Simulation summary

HSE06+D3 gives rock-salt SnTe [Fm-3m, No. 225] a K0 of 51 GPa. When it is measured, the bulk modulus is 42 GPa (NaCl type, mean cation polyhedral modulus, equals crystal's by symmetry). PET-MAD (a learned potential that was trained on r2SCAN), at its own relaxed structure and not DFT's gives ThSi2 [P6/mmm, No. 191] an average volume per atom of 20 Å³/atom. Experiment gives ThSi2 (P6/mmm) a volume of 19.35 Å³/atom (diffraction). DFT (r2SCAN) gives chrysoberyl (BeAl2O4) a K0 of 236 GPa. In experiments on it, the bulk modulus is 242 GPa (olivine, single crystal, 300 K, isothermal, K' fixed at 4, natural sample, high-pressure X-ray diffraction). BLYP predicts that YbAgGe [P-62m, No. 189] has a K0 of 54 GPa. r2SCAN0 gives KTA (KTiO(AsO4)) an ε(0) of 16. Experimentally, KTiO(AsO4) (Pna21) has a static permittivity of 18. PBE0 predicts that Cd4P2I3 [Pbca, No. 61] has an average volume per atom of 30 Å³/atom. Experimentally, it has a volume of 28.83 Å³/atom (diffraction). r2SCANh predicts that BaTm2ZnO5 [Pnma] (remark: 4f levels left out) has a theoretical minimum direct energy gap of 4.55 eV. AM05 gives Hg2SO4 [P2/c, No. 13] an average volume per atom of 18 Å³/atom. As measured, it has a volume of 16.61 Å³/atom (diffraction). r2SCAN with independent particles and HSE06's gap, at long wavelengths predicts that CdCr2S4 thiospinel (using the r²SCAN-relaxed structure) has a refr. index of 2.74 and a Δn of 0.000. Experimentally, it has a refractive index of 2.84 (spinel, at 10000 nm, 298 K, ellipsometry). optB88-vdW gives phenakite-type Li2BeF4 a unit-cell edge length a of 13.350 angstrom and a unit-cell parameter c of 8.941 angstrom. Experimentally, it has a = 13.281, c = 8.888 Å (X-ray diffraction). r2SCAN+rVV10 gives zinc-blende InP a cohesive energy per atom of 3.45 eV atom⁻¹. Experimentally, it has a cohesive energy of 3.3 eV per atom (zincblende). DFT (r2SCAN) gives Sb2O5 [C2/c, No. 15] a cohesive energy per atom of 4.17 eV atom⁻¹. When it is measured, the cohesive energy is 4.2 eV per atom.